DFT results

NbCo2Ni (P4/mmm, No. 123)
functional: DFT (r2SCAN)
density of states within about 0.2 eV of the Fermi level: 0.316 states/eV per atom
mean Fermi velocity: 3.685 10⁵ m/s
spin polarisation near the Fermi level: -77.70 %
largest spin moment on one atom: 0.652 μB

AsSAt (P21/m)
functional: hybrid DFT (HSE06)
computed smallest direct gap: 1.819 eV
hole mass (harmonic mean over directions): 0.532 m_e

La2W4SiGe3C2 (I4mm, No. 107), uniaxial [110] strain of -1.6%
functional: DFT (r2SCAN)
density of states within about 0.4 eV of the Fermi level: 0.407 states/eV per atom
energy relative to the unstrained cell: 5.375 meV/atom
uniaxial stress, positive in tension: -6.335 GPa

ScNbRuFe (F-43m, No. 216)
functional: MACE-MPA-0 (machine-learned potential)
bulk modulus: 186 GPa

RbAgTe (P6_3/mmc, No. 194)
functional: GAM
hole mass (harmonic mean over directions): 0.138 m_e
shear modulus (Hill average): 11.00 GPa
Young's modulus (Hill average): 27.59 GPa
elastic constant C11: 47.48 GPa
elastic constant C12: 18.37 GPa

NiSn (P6_3/mmc, No. 194), fixed PtSn cell
functional: HISS
density of states within about 0.2 eV of the Fermi level: 0.401 states/eV per atom
spin polarisation near the Fermi level: -3.95 %
largest spin moment on one atom: 0.174 μB

ZnIr2Sn2 (P-3m1), on the lattice of MgIr2Sn2
functional: DFT (r2SCAN)
density of states within about 0.2 eV of the Fermi level: 0.412 states/eV per atom

dinickel boride (Ni2B) (I4/mcm, No. 140), uniaxial [001] strain of -1.2%
functional: HISS
density of states within about 0.2 eV of the Fermi level: 0.343 states/eV per atom
energy relative to the unstrained cell: 1.285 meV/atom
uniaxial stress, positive in tension: -3.800 GPa

Zr8Pd (I4/mmm, No. 139)
functional: DFT (r2SCAN)
volume: 21.8 Å³/atom

KGdTe2 (R-3m, No. 166)
functional: DFT (PBEsol)
remark: without LO-TO splitting
top optical phonon: 145 cm-1

chalcopyrite cadmium germanium diarsenide, uniaxial [110] strain of +1.5%
functional: hybrid DFT (HSE06)
computed smallest direct gap: 0.392 eV
energy relative to the unstrained cell: 1.612 meV/atom
uniaxial stress, positive in tension: 1.368 GPa
expt.: unstrained CdGeAs2 (I-42d): band gap 0.53 eV

ZnAu2Sn (Fm-3m)
functional: vdW-DF-cx
density of states within about 0.2 eV of the Fermi level: 0.381 states/eV per atom
mean Fermi velocity: 11.63 10⁵ m/s

VCu3 (Pm-3m, No. 221), fixed VIr3 cell
functional: DFT (r2SCAN)
net moment: 0.86 μB/atom

ordered Sn0.25Ge0.125Si0.625 (P-42m, No. 111)
functional: PBEsol0
computed smallest direct gap: 1.454 eV

Ta2VNi (P4/mmm, No. 123)
functional: DFT (PBEsol)
remark: without LO-TO splitting
top optical phonon: 271 cm-1

Li2HgSiSe2Te2 (Fmm2, No. 42)
functional: DFT (r2SCAN)
density: 4.988 g/cm³
mean distance to the nearest neighbour: 2.465 Å
lattice constant a: 8.404 Å
lattice constant b: 8.679 Å
lattice constant c: 11.97 Å
mean distance from the Li site to its 4 nearest neighbours: 2.634 Å

Al3BN4 (P-43m), +1% biaxial strain in the (110) plane, other dimensions held
functional: DFT (LDA)
mean electronic relative permittivity: 4.828
long-wavelength refractive index (mean over directions): 2.197

C15 NbCr2
functional: DFT (r2SCAN)
volume: 13.7 Å³/atom
expt.: volume 14.13 Å³/atom (diffraction)

In2As2STe5 (R3m, No. 160)
functional: DFT (r2SCAN)
remark: doubtful: the gap is so narrow that the bands may be inverted
mean electron mass: 0.19 m_e

BaAg2P4 (Fddd, No. 70)
functional: DFT (r2SCAN)
energy of formation: -0.37 eV/atom

MgScWO4 (Imma, No. 74)
functional: DFT (PBEsol)
transverse speed of sound in a polycrystal: 2.865 km/s
elastic Debye temperature: 428.7 K

Ti2ZnGe (P4/mmm, No. 123)
functional: DFT (r2SCAN)
lowest optical phonon at the zone centre (negative if imaginary): 158.9 cm⁻¹

CaCd2Sb2 (P-3m1, No. 164), pressurized to 6 GPa
functional: DFT (PBEsol)
lowest optical phonon at the zone centre (negative if imaginary): 55.66 cm⁻¹

TiNiCoAl (F-43m, No. 216), pressurized to 8 GPa
functional: DFT (r2SCAN)
remark: without LO-TO splitting
top optical phonon: 364 cm-1